Simulation summary

formula	symmetry	system	functional	remark	result	expt.
ordered Ge0.5Si2.5N4	I-4, tetragonal	-0.75% uniaxial deformation along [110]	LDA	-	length of lattice vector c 6.544 Å; density 3.976 g/cm^3; mean NN distance 1.739 Å; shortest Ge–X distance (X in the first shell) 1.820 Å; distance from Ge to its farthest first-shell neighbor 1.822 Å; mean transverse strain ε_trans 0.200 %	-
YInGa2O6	R3, rhombohedral	biaxial ε_∥ = +2%, (10-10) plane	PBE	-	length of lattice vector c 14.53 Å; density 5.936 g/cm^3; mean NN distance 2.063 Å; shortest Ga–X distance (X in the first shell) 1.994 Å; distance from Ga to its farthest first-shell neighbor 2.192 Å; strain along the (10-10) plane normal -1.728 %	-
ε-tantalum mononitride	P-62m, hexagonal	biaxial ε_∥ = +0.75%, (10-10) plane	r2SCAN	-	length of lattice vector c 2.935 Å; density 14.04 g/cm^3; mean NN distance 2.087 Å; shortest Ta–X distance (X in the first shell) 2.042 Å; distance from Ta to its farthest first-shell neighbor 2.181 Å; strain along the (10-10) plane normal -0.505 %	unstrained TaN (hexagonal, P-62m): density = 14.1 g/cm³ (directly measured, not X-ray density); unstrained TaN (ε, hexagonal, P-62m): a = 5.185, c = 2.908 Å (powder, Debye-Scherrer X-ray diffraction)
ordered Cd0.5Zn0.5S	P3m1, trigonal	biaxial ε_∥ = +2.4%, (10-10) plane	r2SCAN	-	length of lattice vector c 26.95 Å; density 4.377 g/cm^3; mean NN distance 2.423 Å; shortest Cd–X distance (X in the first shell) 2.522 Å; distance from Cd to its farthest first-shell neighbor 2.570 Å; strain along the (10-10) plane normal -2.326 %	-
CsLaNF	R3m, rhombohedral	+3% uniaxial deformation along [11-20]	PBE	-	length of lattice vector c 21.40 Å; density 5.415 g/cm^3; mean NN distance 2.653 Å; shortest La–X distance (X in the first shell) 2.395 Å; distance from La to its farthest first-shell neighbor 2.427 Å; mean transverse strain ε_trans -0.829 %	-
CoBN2	P-6m2, hexagonal	-	rVV10	doubtful	length of lattice vector c 6.504 Å	-
AlB3N4	P-6m2, hexagonal	under 0.5 GPa pressure	PBE+D3(BJ)	doubtful	length of lattice vector c 13.20 Å	-
33R-silicon carbide	R3m, rhombohedral	+1% uniaxial deformation along [1-100]	PBE	-	length of lattice vector c 83.47 Å; density 3.148 g/cm^3; mean NN distance 1.898 Å; shortest C–X distance (X in the first shell) 1.897 Å; distance from C to its farthest first-shell neighbor 1.907 Å; mean transverse strain ε_trans -0.139 %	unstrained SiC (33R, R3m): a = 3.073, c = 82.96 Å; unstrained SiC (6H, P63mc): density = 3210 kg/m³ (300 K)
thallium arsenic selenide	R3m, rhombohedral	biaxial ε_∥ = -2%, (10-10) plane	PBE	-	length of lattice vector c 7.130 Å; density 7.086 g/cm^3; mean NN distance 2.726 Å; shortest Se–X distance (X in the first shell) 2.425 Å; distance from Se to its farthest first-shell neighbor 2.433 Å; strain along the (10-10) plane normal 2.502 %	unstrained Tl3AsSe3 (R3m): a = 9.87, c = 7.094 Å (single crystal, single-crystal X-ray diffraction), density = 7.83 g/cm³
alpha-aluminium hydride	-	biaxial ε_∥ = -0.8%, (0001) plane	PBE	-	length of lattice vector c 11.87 Å; density 1.465 g/cm^3; mean NN distance 1.724 Å; shortest Al–X distance (X in the first shell) 1.724 Å; distance from Al to its farthest first-shell neighbor 1.724 Å; strain along the (0001) plane normal 0.217 %	unstrained AlH3 (R-3c): density = 1.48 g/cm³; unstrained AlH3 (hexagonal, R-3c): c = 11.81 Å
tistarite (titanium sesquioxide)	-	biaxial ε_∥ = +2%, (10-10) plane	PBE	-	length of lattice vector c 14.30 Å; density 4.431 g/cm^3; mean NN distance 2.031 Å; shortest O–X distance (X in the first shell) 2.029 Å; distance from O to its farthest first-shell neighbor 2.099 Å; strain along the (10-10) plane normal -1.855 %	unstrained Ti2O3 (D5_1 type (corundum), R-3c): a = 5.14, c = 13.58 Å; unstrained Ti2O3 (trigonal, R-3c): density = 4.6 g/cm³
rutile germanium oxide	-	-0.8% uniaxial deformation along [100]	PBEsol	-	length of lattice vector c 2.890 Å; density 6.161 g/cm^3; mean NN distance 1.886 Å; shortest Ge–X distance (X in the first shell) 1.886 Å; distance from Ge to its farthest first-shell neighbor 1.912 Å; mean transverse strain ε_trans 0.266 %	unstrained GeO2 (P42/mnm): a = 4.407, c = 2.862 Å (powder); unstrained GeO2 (α, tetragonal, P42/mnm): density = 6.239 g/cm³ (293 K)
HfCoGa	P-62m, hexagonal	biaxial ε_∥ = -1.5%, (10-10) plane	PBEsol	-	length of lattice vector c 3.212 Å; density 11.79 g/cm^3; mean NN distance 2.505 Å; shortest Hf–X distance (X in the first shell) 2.603 Å; distance from Hf to its farthest first-shell neighbor 2.915 Å; strain along the (10-10) plane normal 1.383 %	-
Si3Ge2Sn	P3m1, trigonal	biaxial ε_∥ = -1.2%, (10-10) plane	PBEsol	-	length of lattice vector c 9.784 Å; density 4.246 g/cm^3; mean NN distance 2.411 Å; shortest Ge–X distance (X in the first shell) 2.423 Å; distance from Ge to its farthest first-shell neighbor 2.537 Å; strain along the (10-10) plane normal 0.829 %	-
ordered Cs0.5Rb0.5SnBr3	P4/mmm, tetragonal	biaxial ε_∥ = +3%, (100) plane	r2SCAN	-	length of lattice vector c 24.03 Å; density 3.722 g/cm^3; mean NN distance 3.170 Å; shortest Br–X distance (X in the first shell) 2.892 Å; distance from Br to its farthest first-shell neighbor 3.068 Å; strain along the (100) plane normal -0.796 %	-
ordered GaSe0.5S0.5	P3m1, trigonal	-	PBE+D3(BJ)	doubtful	length of lattice vector c 15.64 Å	-